Computed values

DFT-LDA gives Cs₄RbCuSb₂ [R3̄m] (+2% axial strain along [11̄00] at fixed cross-section) a calculated minimum direct band gap of 0.545 eV. evGW@r²SCAN gives ordered BiSb₂O₄Br₀.₅Cl₀.₅ [I4/mmm] (lattice parameters set to In₂Sb₄O₈BrCl values) a calculated minimum direct band gap of 2.629 eV. PBEsol+D3(BJ) gives ordered Al₂Sn₀.₅Si₀.₅S [I4̄] a calculated minimum direct band gap of 1.180 eV. SCAN0 gives Sr2SH2 [I4/mmm] a calculated minimum direct band gap of 4.731 eV and a 50th-percentile optical transition energy of 8.433 eV. r²SCAN0 gives Mg6SnO8 [Fm-3m] (+1.5% biaxial strain in the (001) plane, other dimensions held) a calculated minimum direct band gap of 6.575 eV. HSE06 hybrid DFT gives NaInTe [Cmcm] a calculated minimum direct band gap of 0.468 eV. HISS predicts that CH₅NSe₂ [Pc] (pressurized to 4 GPa) has a calculated minimum direct band gap of 1.916 eV. HSE06 hybrid DFT predicts that ordered In₀.₅Ga₀.₅Sb₀.₅As₀.₅ [Pmm2] has a calculated minimum direct band gap of 0.227 eV. WC gives Pb₄ZnS₅ [I4] a calculated minimum direct band gap of 1.232 eV. MS2 gives Sr₂MgTe₃ [P3̄m1] a calculated minimum direct band gap of 2.678 eV. HSE12 gives GaS [Pnnm] (Pnnm starting model) a calculated minimum direct band gap of 3.536 eV. Measurements on GaS (P63/mmc) find a smallest direct gap of 2.79 eV (powder, diffuse reflectance). PBEsol+D3(BJ) gives C₂H₈ClNOGe [P1̄] (lattice parameters set to C₂H₈ClNOSi values) a calculated minimum direct band gap of 4.116 eV. GW (G0W0@r²SCAN) predicts that BiO₂ [C2/c] (biaxially strained by +3% in the (001) plane) has a calculated minimum direct band gap of 2.122 eV. As measured, unstrained BiO2 (C2/c) has an optical gap of 2.0 eV (at an unstated temperature). GGA-PBEsol gives SrAg₂SeTe [P3m1] a calculated minimum direct band gap of 0.280 eV. r²SCAN+D3(BJ) gives C₂H₆S₂ [P2₁2₁2₁] a calculated minimum direct band gap of 4.562 eV. HSE06 hybrid DFT gives ordered Mg₀.₅Cd₀.₂₅Zn₀.₂₅Te [I4̄2m] (biaxially strained by -2% in the (001) plane) a calculated minimum direct band gap of 2.423 eV, a strain energy per atom of 4.148 meV atom⁻¹ and a mean in-plane stress σ_∥ (positive = tensile) of -0.955 GPa. HSE06+D3 predicts that BiPTe₃ [R3m] has a calculated minimum direct band gap of 0.645 eV. GGA-PBEsol predicts that ordered PbHg₀.₅Zn₀.₅Se₂ [Pm] has a calculated minimum direct band gap of 1.337 eV. HSE06@PBE gives Pb₂BiTaO₆ [C2/m] (-3% biaxial strain in (100), no Poisson relaxation) a calculated minimum direct band gap of 3.132 eV. HSE06 hybrid DFT predicts that Pb₆S₂SeTe₃ [Pmmm] (biaxially strained by -1.5% in the (001) plane) has a calculated minimum direct band gap of 0.326 eV, a strain energy per atom of 4.250 meV atom⁻¹ and a mean in-plane stress σ_∥ (positive = tensile) of -1.482 GPa. GGA-PBEsol predicts that ScY₂Ga₂N₅ [Imm2] (lattice parameters set to ScIn₂Ga₂N₅ values) has a calculated minimum direct band gap of 1.611 eV. r²SCAN0 gives scheelite-type YVO₄ [I4₁/a] (pressurized to 6 GPa) a calculated minimum direct band gap of 5.574 eV. In experiments on YVO4 (I41/amd) at ambient pressure, the band gap is 3.7 eV (host lattice of activated phosphor). DFT-LDA gives C₈H₂₀Cu₂I₂N₄S₄ [P1̄] (pressurized to 2 GPa) a calculated minimum direct band gap of 1.947 eV. r2SCAN meta-GGA predicts that Ga₂STe₂ [Imm2] has a calculated minimum direct band gap of 1.921 eV.